Simulation summary

| Compound | Symmetry | System | Functional | Remark | Result | experiment |
|---|---|---|---|---|---|---|
| cubic GaFeMn2 | - | biaxial ε_∥ = -2%, (001) plane | hybrid DFT (HSE06) | - | computed band gap 0.00 eV | - |
| SnCdAg2S2Se2 | #5 | - | hybrid DFT (HSE06) | - | atomic volume 26.4 Å³ per atom | - |
| Sr2ScTaO6 | P4/mmm | - | DFT-PBEsol | doubtful | reciprocal of the direction-averaged inverse hole effective mass 0.762 m0 | - |
| CdCN2 | #12 | - | DD-RSH-CAM | - | computed band gap 4.43 eV | - |
| AuTaO3 | R-3c | on the lattice of AgTaO3 | DFT (r2SCAN) | without LO-TO splitting | highest optical phonon frequency at Γ 893 cm-1 | - |
| CuK4TlO2S | #123 | - | DFT (LDA) | - | atomic volume 25.0 Å³ per atom | - |
| CuTi5 | #65 | same cell size and shape as V5Cu | hybrid DFT (HSE06) | - | lowest optical-branch frequency at the BZ center (negative for an imaginary mode) -57.61 cm-1 | - |
| LiSrSF | #129 | - | DFT-PBEsol | doubtful | reciprocal of the direction-averaged inverse hole effective mass 0.914 m0 | - |
| ZnMgSSe | #160 | - | DFT (r2SCAN) | without LO-TO splitting | highest optical phonon frequency at Γ 387 cm-1 | - |
| Pb5SeTe4 | #12 | - | PET-OMat-S (machine-learned potential) | - | atomic volume 34.3 Å³ per atom | - |
| BiF3 | #63 | - | BEEF-vdW | - | atomic volume 14.6 Å³ per atom | BiF3 (Fm-3m): volume = 12.09 Å³/atom (295 K, diffraction) |
| MoWN | #10 | - | r²SCAN+SOC | - | average DOS within approximately ±0.2 eV of the Fermi level 0.523 states/eV per atom | - |
| Zn4MgO5 | #12 | - | DFT-PBEsol | - | B_0 180 GPa | - |
| Ge2TeSe4S2 | #5 | - | r²SCAN+rVV10 | - | atomic volume 24.0 Å³ per atom | - |
| AgIrSc2 | #225 | - | DFT (r2SCAN) | - | average DOS within approximately ±0.2 eV of the Fermi level 0.546 states/eV per atom; average band velocity magnitude at E_F 5.111 10⁵ m/s; Hill-averaged shear modulus G_H 41.61 GPa; isotropic Young's modulus in the Voigt–Reuss–Hill (VRH) scheme 112.9 GPa; C11 172.1 GPa; C12 111.6 GPa | - |
| RuMoWTa | #216 | - | PET-OMAD-S (machine-learned potential) | - | polycrystalline longitudinal elastic wave velocity v_l 5.160 km s⁻¹; transverse sound velocity v_t of the polycrystalline aggregate 2.585 km s⁻¹; Debye temperature (elastic) 346.7 K | - |
| LiTaRuSi | F-43m | - | DFT-PBEsol | - | ε_s 36.0 | - |
| V4SiC2P | P-6m2 | - | DFT (r2SCAN) | - | ΔH_f -0.70 eV per atom | - |
| VZnAgSO3 | #1 | - | DFT (r2SCAN) | - | reciprocal of the direction-averaged inverse hole effective mass 1.537 m0; Hill-averaged shear modulus G_H 11.81 GPa; isotropic Young's modulus in the Voigt–Reuss–Hill (VRH) scheme 32.46 GPa; highest Γ-point phonon frequency of the simulation cell 869.6 cm-1; mixing enthalpy with respect to I-4 AgZnVO4 and I-4 AgZnVS4 -28.88 meV per atom; polycrystalline Poisson's ratio ν (Hill average) 0.374 | - |
| CuRuNbTa | #10 | - | MACE-MPA-0 (machine-learned potential) | - | B_0 179 GPa | - |
| La8Se11S | #6 | - | DFT (r2SCAN) | - | CBM effective mass 0.46 m0 | - |
| SrCoF6 | R-3m | - | r²SCAN+rVV10 | - | net spin moment 0.62 Bohr magnetons per atom | - |
| Ti2Zr3NbN6 | #164 | - | PET-OMat-S (machine-learned potential) | - | ΔH_f -1.63 eV per atom | - |
| Ba4Se3Te | #47 | - | DFT (r2SCAN) | - | lowest optical-branch frequency at the BZ center (negative for an imaginary mode) 48.07 cm-1; directionally averaged lattice thermal conductivity κ_L at room temperature 3.982 W/(m K); mean κ_lat of the monoisotopic crystal at room temperature 4.033 W/(m K) | - |
| SnCdPb3S5 | #160 | - | hybrid DFT (HSE06) | - | computed direct gap E_g,dir 0.786 eV | - |
| Ru2LaSiAs | #107 | P = 6 GPa | hybrid DFT (HSE06) | without LO-TO splitting | highest optical phonon frequency at Γ 394 cm-1 | - |
| GaNaP2Se3S3 | #1 | - | mBJ | - | computed direct gap E_g,dir 2.587 eV | - |
| BSiPN4 | #146 | - | MACE-MPA-0 (machine-learned potential) | - | ΔH_f -0.86 eV per atom | - |
| Ga2Al2AsSb3 | Cm | on the lattice of Ga2Al2PSb3 | hybrid DFT (HSE06) | - | computed direct gap E_g,dir 1.187 eV | - |
| ZrRb2I6 | #225 | - | DFT-PBEsol | doubtful | CBM effective mass 0.91 m0 | - |
| TaPO5 | #129 | - | optB88-vdW | - | atomic volume 12.0 Å³ per atom | TaPO5 (P21/c): volume = 14.08 Å³/atom (diffraction) |
| InGaSeS | Pm | - | hybrid DFT (HSE06) | doubtful: the cell may not be fully relaxed | computed band gap 1.29 eV | - |